First-principles data

We ran DFT-HSE06 on BaEu(CN₂)Br₂ (space group No. 8) and found that its calculated Eg^dir is 3.22 eV. When Tl₃AsO₄ (space group No. 173) is calculated with GW (G0W0@r2SCAN), the calculated Eg^dir is 4.43 eV, the QP renormalization factor Z_VBM is 0.78, the Z(CBM) is 0.83, the calculated SOC-corrected band gap is 4.13 eV and the calculated SOC-corrected minimum direct gap is 4.35 eV. When KBiP₄O₁₂ (space group No. 4) is calculated with DFT-HSE06, the calculated Eg^dir is 6.65 eV, the calculated SOC-corrected band gap is 5.27 eV and the calculated SOC-corrected minimum direct gap is 5.32 eV. When Rb₂BaCdP₂ (space group No. 26) is calculated with DFT-HSE06, the calculated Eg^dir is 0.80 eV and the calculated SOC-corrected band gap is 0.75 eV. When BiVSbO₆ (space group No. 15) is calculated with DFT-HSE06, the calculated Eg^dir is 2.26 eV and the calculated SOC-corrected band gap is 2.16 eV. We ran DFT-HSE06 on KCr(SO₄)₂ (space group No. 147) and found that its calculated Eg^dir is 5.06 eV. We ran DFT-HSE06 on LiNbO3 (space group P21/c) and found that its calculated Eg^dir is 4.95 eV and its calculated SOC-corrected band gap is 4.89 eV. As measured, LiNbO3 (R3c) has a smallest direct gap of 4.3 eV (single crystal, 298 K, direct transition) and an optical gap of 3.8 eV (optical absorption). We ran GW (G0W0@r2SCAN) on cubic KTaO₃ and found that its calculated Eg^dir is 4.61 eV, its QP renormalization factor Z_VBM is 0.75, its Z(CBM) is 0.81, its calculated SOC-corrected band gap is 3.76 eV and its calculated SOC-corrected minimum direct gap is 4.40 eV. Experiment gives it a smallest direct gap of 4.15 eV (295 K, spectroscopic ellipsometry) and a band gap of 3.65 eV (perovskite, cubic, 77 K, second of two analyses, Faraday effect). When Ba₂Cu₂O₃ (space group No. 12) is calculated with DFT-HSE06, the calculated Eg^dir is 3.63 eV and the calculated SOC-corrected band gap is 3.49 eV. When ZnPt₃O₆ (space group No. 65) is calculated with GW (G0W0@r2SCAN), the calculated Eg^dir is 1.24 eV, the QP renormalization factor Z_VBM is 0.72, the Z(CBM) is 0.76, the calculated SOC-corrected band gap is 1.08 eV and the calculated SOC-corrected minimum direct gap is 1.10 eV. We ran DFT-HSE06 on Sr2AgAs (space group Fm-3m) and found that its calculated Eg^dir is 0.54 eV and its calculated SOC-corrected band gap is 0.25 eV. We ran DFT-HSE06 on CaC2 (space group I4/mmm) and found that its calculated Eg^dir is 3.75 eV and its calculated SOC-corrected band gap is 2.61 eV. When CsOH·3H₂O (space group No. 14) is calculated with r2SCAN+rVV10, the calculated Eg^dir is 5.33 eV. When SrPuO₃ (space group No. 62) is calculated with DFT-HSE06, the calculated Eg^dir is 2.61 eV. When C₁₄H₉Cu₂N₅S₂ (space group No. 2) is calculated with DFT-HSE06, the calculated Eg^dir is 2.27 eV and the calculated SOC-corrected band gap is 2.20 eV. When Ca₃PuN₄ (space group No. 12) is calculated with DFT-HSE06, the calculated Eg^dir is 1.77 eV. When CaPdF₅ (space group No. 15) is calculated with DFT-HSE06, the calculated Eg^dir is 3.00 eV. When Pr4V5Si4O22 (space group P-1) is calculated with DFT-HSE06 (remark: 4f levels left out), the calculated Eg^dir is 1.31 eV. When KNa₂In₃Cl₆ (space group No. 12) is calculated with r2SCAN+rVV10, the calculated Eg^dir is 2.97 eV. When LiSrAgGeS₄ (space group No. 82) is calculated with DFT-HSE06, the calculated Eg^dir is 2.44 eV and the calculated SOC-corrected band gap is 2.43 eV. We ran DFT-HSE06 on Na₂GdOsO₆ (space group No. 12) and found that its calculated Eg^dir is 0.91 eV. We ran DFT-HSE06 on Fr₂TlVF₆ (space group No. 166) and found that its calculated Eg^dir is 3.70 eV and its calculated SOC-corrected band gap is 3.67 eV. We ran r2SCAN+rVV10 on Tl₂MnNp₂S₆ (space group No. 12) and found that its calculated Eg^dir is 0.92 eV and its calculated SOC-corrected band gap is 0.80 eV. We ran DFT-HSE06 on CaInGaO4 (space group Cmcm) and found that its calculated Eg^dir is 3.12 eV and its calculated SOC-corrected band gap is 3.12 eV.